DFT results

crystal & space group & case & method & result & measured \\
\hline
YScO4 & Cm & Ti substituting for Y, 25% Ti & HISS & theoretical largest energy gap near the Fermi level 2.661 eV; theoretical highest occupied to lowest unoccupied eigenvalue gap 0.000 eV; total magnetic moment per cell 1 μ_B; highest spin moment of any atom 0.212 μ_B & - \\
YC$_{3}$O$_{6}$H$_{3}$ & R3m & V$_\text{C}^{×}$, simulation box of 26 atoms & HISS & theoretical largest energy gap near the Fermi level 4.141 eV; theoretical highest occupied to lowest unoccupied eigenvalue gap 4.141 eV; total magnetic moment per cell 2 μ_B; highest spin moment of any atom 1.286 μ_B & - \\
Cu$_{2}$ZnSnS$_{4}$ (copper zinc tin sulfide) & I-42m & Fe$_\text{Zn}$, substituted fraction x = 1/4 & HSE06 & theoretical largest energy gap near the Fermi level 1.278 eV; theoretical highest occupied to lowest unoccupied eigenvalue gap 1.278 eV; total magnetic moment per cell 4 μ_B; highest spin moment of any atom 3.525 μ_B & - \\
CdZn2S3 & R3m & - & M06 & theoretical largest energy gap near the Fermi level 3.242 eV; theoretical highest occupied to lowest unoccupied eigenvalue gap 3.242 eV & - \\
CaWO$_{4}$ (calcium tungsten oxide) & I4$_{1}$/a & Fe$_\text{W}$, Fe doping level: 25% & r2SCAN+rVV10 & theoretical largest energy gap near the Fermi level 1.714 eV; theoretical highest occupied to lowest unoccupied eigenvalue gap 1.714 eV & - \\
ordered CdSiP$_{1.5}$As$_{0.5}$ & C2 & Sn$_\text{Si}$, Sn doping level: 8.33% & PBEsol+D3(BJ) & theoretical largest energy gap near the Fermi level 1.248 eV; theoretical highest occupied to lowest unoccupied eigenvalue gap 1.248 eV & - \\
zircon-type VScO$_{4}$ & I4$_{1}$/amd & Fe$_\text{V}$, Fe doping level: 12.5% & r2SCAN & theoretical largest energy gap near the Fermi level 1.131 eV; theoretical highest occupied to lowest unoccupied eigenvalue gap 1.131 eV & undoped VScO4 (I41/amd): optical gap = 3.49 eV (77 K, lowest band of the luminescence excitation spectrum) \\
thortveitite-type In$_{2}$Ge$_{2}$O$_{7}$ & - & C$_\text{O}$ (site 2 of 3), C doping level: 14.3% & B3PW91 & theoretical largest energy gap near the Fermi level 2.547 eV; theoretical highest occupied to lowest unoccupied eigenvalue gap 2.547 eV & undoped In2Ge2O7 (C2/m): band gap = 4.43 eV \\
ordered Sc$_{0.5}$In$_{0.125}$Al$_{0.375}$N & R3m & - & HSE06 & theoretical largest energy gap near the Fermi level 1.405 eV; theoretical highest occupied to lowest unoccupied eigenvalue gap 1.405 eV & - \\
AgCaAsO$_{4}$ & I-4 & - & HSE06 & theoretical largest energy gap near the Fermi level 3.423 eV; theoretical highest occupied to lowest unoccupied eigenvalue gap 3.423 eV & - \\
double perovskite MoMgBa$_{2}$O$_{6}$ & - & - & LDA & theoretical largest energy gap near the Fermi level 2.028 eV; theoretical highest occupied to lowest unoccupied eigenvalue gap 2.028 eV & band gap = 2.7 eV (powder, diffuse reflectance) \\
Cd$_{6}$S$_{2}$Se$_{3}$Te & P31m & V$_\text{Cd}^{×}$ (next to 2 S, 1 Se and 1 Te), simulation box of 36 atoms & DSH & theoretical largest energy gap near the Fermi level 1.136 eV; highest spin moment of any atom 0.551 μ_B & - \\